First-principles data

InGaSb2 (F-43m); PBE+SOC (remark: doubtful: it includes the strain energy of another functional's geometry); total energy with respect to the P-4m2-ordered phase: 5.565 meV atom⁻¹
Ta3Ga (Pm-3n, #223); BLYP; ΔE_f: 0.0 eV/atom
Pt3Cu3SnSb (Pmm2); SevenNet-l3i5 (machine-learned potential); G_Hill: 13.94 GPa; modulus of elasticity (Hill average): 40.38 GPa
Ba2ZrTe4 (I4/mmm, #139); PBE (remark: doubtful: it includes the strain energy of another functional's geometry); ΔE_f: -1.3 eV/atom
KAuSeO6 (P312, #149); HSE06@PBE; theoretical E_gap: 2.9 eV
WSSe, nanosheet, in-plane ε_xx = ε_yy = -2.4%; r2SCAN; theoretical E_gap: 1.9 eV
spinel Si3N4; PBE; G_Hill: 248.6 GPa; modulus of elasticity (Hill average): 581.6 GPa; relative energy E_rel (reference: P63/m structure): 147.2 meV atom⁻¹; Voigt-Reuss-Hill Poisson ratio ν_VRH: 0.170; empirical Vickers hardness estimate: 37.55 GPa; vs observed: shear modulus 148 GPa (γ, spinel, nanoindentation), Young's modulus 583.8 GPa (cubic spinel (gamma), ceramic, Brillouin scattering), Poisson's ratio 0.28 (γ, 298 K), Vickers hardness 35 GPa (γ, spinel)
HfTiC (R3m, #160), (10-10) biaxial strain, ε = +1%; PET-OMAD-S (machine-learned potential); V/N: 15 Å^3/atom
cubic SrSi2, (111) biaxial strain, ε = -4.5%; r2SCAN; strain-induced change in total energy: 48.54 meV atom⁻¹; mean in-plane stress σ_∥ (positive = tensile): -7.863 GPa
Ag3SI (R3, #146); PBEsol (remark: without LO-TO splitting); top zone-centre optical mode: 252 cm^-1
B3N2P (Imm2), -0.8% uniaxial strain along [100]; r2SCAN; V/N: 8 Å^3/atom
GeBiSbTe4 (I-4m2), at 0.5 GPa; PBE; volume change: -1.241 %
rhombohedral KNbO3 (R3m); PBE; V/N: 13 Å^3/atom; vs observed: KNbO3 (P4mm): volume 12.98 Å³/atom (diffraction)
Pb3GeSSe2Te, nanosheet, uniaxially strained by +1.5% along a shortest lattice vector; LDA (VWN); hole effective mass m_h* harmonically averaged over directions: 0.262 mₑ
LaPd5 (P6/mmm, #191); MACE-MPA-0 (machine-learned potential); elastic tensor component C44: 43.79 GPa; Voigt-Reuss-Hill Poisson ratio ν_VRH: 0.325; longitudinal acoustic velocity (polycrystalline average): 4.259 km s⁻¹; transverse acoustic velocity v_T in polycrystalline form: 2.170 km s⁻¹; θ_D from elastic constants: 270.6 K
In4SSeTe4 (C2/m, #12); PBE+D3(BJ); V/N: 28 Å^3/atom